A Sn atom occupying a Sb lattice site ($\mathrm{Sn_{Sb}}$) in Mo$_{5}$Sb$_{4}$ (I4/m, #87) (1 out of 12) was studied in r2SCAN+rVV10+SOC (remark: doubtful: it includes the strain energy of another functional's geometry), where its substitution energy equals 0.17 eV.

Within DFT-PBEsol, a neutral V-on-In antisite in Mg2InVO6 (R3) (40-atom cell) is found to have a mean outward shift of the defect site's first shell of neighbours of -0.345 Å and a largest shift of a host atom of 0.352 Å.

Mg15CuPb8 (F-43m) was studied in DFT-HSE06, where its density of states within about 0.4 eV of the Fermi level equals 0.125 states/eV per atom.

Within AM05, a neutral In vacancy in Hf9In2Al (P4/mmm) (24-atom cell, from the pure elements) (remark: doubtful: it includes the strain energy of another functional's geometry) is found to have a defect formation energy of 3.80 eV.

Within DFT-HSE06, the (010) face of Au$_{2}$BaCa$_{2}$ (Cmc2$_{1}$, #36) (film 14.6 angstroms in thickness) (remark: doubtful) is found to have a density of states within about 0.2 eV of the Fermi level of 0.618 states/eV per atom.

Ca2Al3GaB4O14 (R3) was studied in DFT-r2SCAN (remark: doubtful), where its hole mass (harmonic mean over directions) equals 5.828 m_e.

A neutral vacancy on the In sublattice ($\mathrm{V_{In}}$) (site 5 of 6) in In$_{2}$PSb (P3m1, #156) (36-atom supercell, referenced to the pure elements) was studied in DFT-PBEsol, where its defect formation energy equals 1.27 eV.

Ga$_{2}$Te$_{5}$ (I4/m, #87) was studied in DFT (LDA), where its calculated widest gap near the Fermi level equals 0.932 eV and its calculated gap between filled and empty levels equals 0.932 eV. Experimentally, Ga2Te5 (I4/m) has a smallest direct gap of 1.36 eV (film, optical absorption corrected for scattering).